{"compound": "AlCrF6", "space_group": "R-3", "method": "r²SCAN+U", "B0 [GPa]": 43}
{"compound": "BaNb2O6", "space_group": "P4mm", "measured": "BaNb2O6 (C2221): band gap = 3.77 eV (powder, diffuse reflectance)", "method": "r²SCAN", "calculated minimum direct band gap [eV]": 2.34}
{"compound": "Ba2ZrF8 (100) surface", "space_group": "Pnma", "method": "r²SCAN+rVV10", "surface energy [J m⁻²]": 0.6}
{"compound": "YI2", "space_group": "I4/mmm", "method": "Meep, on r²SCAN", "193 nm extinction ratio as a wire-grid polarizer [dB]": 29.3, "pass-axis transmittance of the wire grid at 193 nm [%]": 27}
{"compound": "AlAs3Te6", "space_group": "Cm", "system": "gap: HSE06, wavelength: 2000, thickness: 500", "method": "r²SCAN with independent particles and HSE06's gap, where absorption reaches 1 per μm", "remark": "by direct transitions alone, 0.40 eV above the indirect gap", "photon energy at which the absorption coefficient reaches 1 μm⁻¹ [eV]": 1.13}
{"compound": "Bi2Ti2O7", "space_group": "P212121", "method": "r²SCAN+rVV10", "mean atomic volume [Å^3/atom]": 13}
{"compound": "MoRe3", "space_group": "P63/mmc", "method": "r²SCAN", "ΔHf [eV atom⁻¹]": 0.1}
{"compound": "YSF", "space_group": "P-6m2", "method": "r²SCAN", "shear modulus G [GPa]": 50, "modulus of elasticity in tension [GPa]": 131}
{"compound": "HfZrRu2", "space_group": "Fm-3m", "method": "r²SCAN", "B0 [GPa]": 201}
{"compound": "Li2Si", "space_group": "Pnma", "measured": "Li2Si (C2/m): density = 1.364 g/cm³", "method": "r²SCAN", "density [g cm⁻³]": 1.63, "E_compound − E_competing phases [meV/atom]": 44, "cohesive energy per atom [eV atom⁻¹]": 2.83, "DOS at the Fermi level [per eV per atom]": 0.18}
{"compound": "Hf(TeO3)2", "space_group": "P21", "method": "r²SCAN+rVV10", "net spin moment [μB per atom]": 0.0}
{"compound": "TaPtGa", "space_group": "P63/mmc", "method": "r²SCAN", "net spin moment [μB per atom]": 0.0}
{"compound": "HgAs2", "space_group": "Pna21", "system": "temperature: 600, bands: hse06, carriers: electrons, doping: 19", "method": "AMSET without the carriers' screening of phonons (r²SCAN's bands fitted to HSE06's, with spin-orbit coupling)", "electron POP scattering rate at 600 K (undoped crystal) [per ps]": 39.2, "S (AMSET, ne = 10¹⁹ cm⁻³, T = 600 K) [μV/K]": -201}
{"compound": "Cs3Bi2V3O12 (10-10) surface", "space_group": "P63", "method": "r²SCAN", "surface energy [J m⁻²]": 0.4}
{"compound": "GeSi2P4", "space_group": "I-42m", "system": "carriers: holes, per-atom: 0.1", "method": "r²SCAN", "r2SCAN Tc for p-type doping of 0.1 holes per atom [K]": 0.9, "anisotropic Tc at a doping of 0.1 holes per atom (r2SCAN) [K]": 1.0, "e-ph coupling parameter for 0.1 doped holes per atom using the r²SCAN functional": 0.43, "r2SCAN logarithmically averaged phonon energy ħω_log at a doping of 0.1 holes per atom [meV]": 16.3}
{"compound": "PdPt4S5", "space_group": "P42/mmc", "method": "r²SCAN", "B0 [GPa]": 137}
{"compound": "MgPtGe", "space_group": "Pnma", "method": "r²SCAN with the coupling to phonons", "r2SCAN Sommerfeld coefficient [mJ/(mol K²)]": 3.02}
{"compound": "PtS", "space_group": "P42/m", "measured": "PtS (P42/mmc): density = 10.25 g/cm³, cohesive energy = 921 kJ/mol, or 4.77 eV per atom (heats of formation)", "method": "r²SCAN", "density [g cm⁻³]": 10.96, "E_compound − E_competing phases [meV/atom]": 36, "cohesive energy per atom [eV atom⁻¹]": 4.83}
{"compound": "Cs2AgGaBr4Cl2", "space_group": "I4/mmm", "method": "r²SCAN+rVV10", "ΔHf [eV atom⁻¹]": -1.4}
{"compound": "Dy6CdTiO12 (110) surface", "space_group": "Cm", "method": "r²SCAN", "remark": "may be polar", "surface energy [J m⁻²]": 1.3}
{"compound": "CsGaSnS4", "space_group": "P2/c", "method": "r²SCAN+rVV10 with independent particles and HSE06's gap", "polarization anisotropy of the absorption onset [eV]": 1.08, "electronic contribution to the relative permittivity at the independent-particle level": 4.34, "theoretical maximum solar cell efficiency for a film 500 nm thick [%]": 6.0, "α(589 nm) [per μm]": 0.00}
{"compound": "Cu4Co3AlO8", "space_group": "R-3m", "method": "r²SCAN+U", "ΔHf [eV atom⁻¹]": -1.4}
{"compound": "MgBr2", "space_group": "P-3m1", "method": "r²SCAN+rVV10", "shear modulus G [GPa]": 12, "modulus of elasticity in tension [GPa]": 31}
{"compound": "CuSeS", "space_group": "P213", "method": "r²SCAN, for the best-conducting or the mean polarisation", "Epl of the lowest plasmon mode (best-conducting or average polarization) [eV]": 1.74}